Simulation summary

PtAu2(11-20) surface (space group P-3m1, No. 164), slab thickness = 7.1 Å / PET-OMAD-S (machine-learned potential) / γ_surf 1.54 J m⁻²
RhCu2Al3 (space group P4/mmm, No. 123) / MACE-MPA-0 (machine-learned potential) / shear modulus (VRH average) 52.75 GPa / Young's modulus (Voigt–Reuss–Hill average) 141.0 GPa / C11 167.9 GPa / C12 129.1 GPa / C13 125.3 GPa / C33 207.7 GPa
PbCdSeTe (space group P1), neutral Te-on-Cd antisite (site 2 of 3), 36-atom cell, from the pure elements / r2SCAN-L (remark: doubtful: it includes the strain energy of another functional's geometry) / formation enthalpy 1.68 eV
Ga4AlAs2Sb3 (space group Cm) / HSE / theoretical largest energy gap near the Fermi level 0.794 eV / theoretical E_LUMO − E_HOMO 0.794 eV
Ta3Ag2 (space group I4/mmm, No. 139) / r2SCAN-L (remark: doubtful: it includes the strain energy of another functional's geometry) / formation energy 0.18 eV atom⁻¹
DyCuSb2 (space group P4/nmm), (100) surface, 4.3 Å film / GGA-PBEsol / total magnetic moment per atom 1.12 μ_B/atom
SrScAgSSe2 (space group Cmcm) / GGA-PBEsol / formation energy -1.48 eV atom⁻¹
AuIn (space group P6_3/mmc, No. 194) / DFT-LDA (remark: doubtful: it includes the strain energy of another functional's geometry) / formation energy -0.17 eV atom⁻¹ [experiment: AuIn (phase not stated): formation enthalpy -10.8 kcal/mol (298.15 K)]
ordered Si0.5Ge0.5 (space group P-4m2, No. 115), Bi_Ge defect (next to 4 Si), 1 out of 32 / WC (remark: doubtful: it includes the strain energy of another functional's geometry) / substitution energy 1.32 eV
As2OSe2 (space group C2/m, No. 12) / rev-vdW-DF2 / average electron effective mass 0.32 mₑ
Mg4La2PtCu(0 1 0) surface (space group Amm2, No. 38), slab thickness = 8.7 Å / HSE / electron work function 3.21 eV
Mn5B3 (space group Fmmm, No. 69), V_B^0 defect (10-fold site), 32-atom cell, Mn-rich growth conditions / r2SCAN+rVV10 / formation enthalpy 1.92 eV
Ti5Pt4Pd (space group P4/mmm) / r2SCAN+D3(BJ)-ATM+SOC (remark: doubtful: it includes the strain energy of another functional's geometry) / formation energy -0.87 eV atom⁻¹
YPdAs2 (space group P4/nmm, No. 129) / r²SCAN / DOS within ~0.2 eV of E_F 0.700 states/eV per atom
K2CaBr4(1 0 0) surface (space group C2/m, No. 12), slab thickness = 12.2 Å / DFT-LDA / γ_surf 0.18 J m⁻²
Hf8C5N3 (space group R-3m, No. 166), V_C^0 defect (site 1 of 3), supercell size: 32 atoms, reference: pure elements / HSE (remark: doubtful: it includes the strain energy of another functional's geometry) / formation enthalpy 1.98 eV
Nb2WMo6(1 0 0) surface (space group C2/m, No. 12), slab thickness = 12.1 Å / r²SCAN / γ_surf 3.21 J m⁻²
ordered Li3As0.5Sb0.5 (space group P-6m2, No. 187), O_i^0 defect, cell size N_atoms = 24 / GGA-PBEsol / theoretical largest energy gap near the Fermi level 0.568 eV / theoretical E_LUMO − E_HOMO 0.568 eV
HMnNiO3 (space group Cmc21), Au substituting for Mn, 1 in 4 / GGA-PBEsol / substitution energy 4.06 eV
ordered InP0.5As0.5(1 0 0) surface (space group Pca2_1, No. 29), slab thickness = 7.3 Å / HSEsol / EA 3.80 eV
CaPd4Ga2Al (space group R-3m, No. 166) / GGA-PBEsol / bulk modulus B 89 GPa
SrCuSeF (space group P4/nmm), Na substituting for Sr, 12.5% Na / WC / theoretical largest energy gap near the Fermi level 1.218 eV / theoretical E_LUMO − E_HOMO 0.000 eV [experiment: SrCuSeF (P4/nmm): optical gap 2.8 eV (at an unstated temperature, by optical transmission, on a film)]
Ti10Ga6N (space group P-31m, No. 162) / HSE / DOS within ~0.4 eV of E_F 0.619 states/eV per atom
In5NP3As (space group Cm), (010) surface, 6.1 Å film / r2SCAN+D3(BJ) / EA 4.21 eV